Calculated properties

According to r²SCAN, GaInB3As5 in Cm has an atomic volume of 17.8 A^3/atom.

At the MS1 level, W2TaB2 in P4/mbm shows an atomic volume of 11.7 A^3/atom.

According to GGA-PBEsol, NbAuAl in P-6m2 has an atomic volume of 16.6 A^3/atom.

According to EAM (force field), WTa2Pt in P4/mmm (remark: doubtful: it relaxed to a cell whose proportions differ from the given one's by over 8%) has an atomic volume of 17.2 A^3/atom.

At the MACE-MPA-0 (machine-learned potential) level, LaHf2Zn3In6 in C2/m shows an atomic volume of 21.9 A^3/atom.

According to GGA-PBEsol, SrSbO3 in R-3 has an atomic volume of 14.3 A^3/atom.

At the r²SCAN level, ordered NaCaAs0.5P0.5 in P-4m2 shows an atomic volume of 26.6 A^3/atom.

According to MS1, ReO3 in P4/mmm has an atomic volume of 13.4 A^3/atom. As measured, ReO3 (Pm-3m) has a volume of 13.02 Å³/atom (diffraction).

According to PET-OMAD-S (machine-learned potential), B2PSb in R3m has an atomic volume of 14.6 A^3/atom.

At the BEEF-vdW level, 4H-ZnS (+1% uniaxial strain along [0001]) shows an atomic volume of 20.6 A^3/atom. As measured, unstrained ZnS (4-layer polytype, P63mc) has a volume of 19.81 Å³/atom (diffraction).

At the GGA-PBEsol level, Si2GeAl in Cm shows an atomic volume of 16.6 A^3/atom.

According to r²SCAN+D3(BJ), P2S3 in P-1 has an atomic volume of 23.0 A^3/atom.

According to GGA-PBEsol, La4YLiS8 in I-4 has an atomic volume of 21.9 A^3/atom.

At the GFN1-xTB (tight binding) level, PbSi3CGe3 in Pmm2 shows an atomic volume of 21.4 A^3/atom.

At the PET-MAD-S 1.6 (machine-learned potential) level, PdAg in C2/m shows an atomic volume of 16.1 A^3/atom.

According to r²SCAN, LuSc3O6 in R3 has an atomic volume of 12.1 A^3/atom.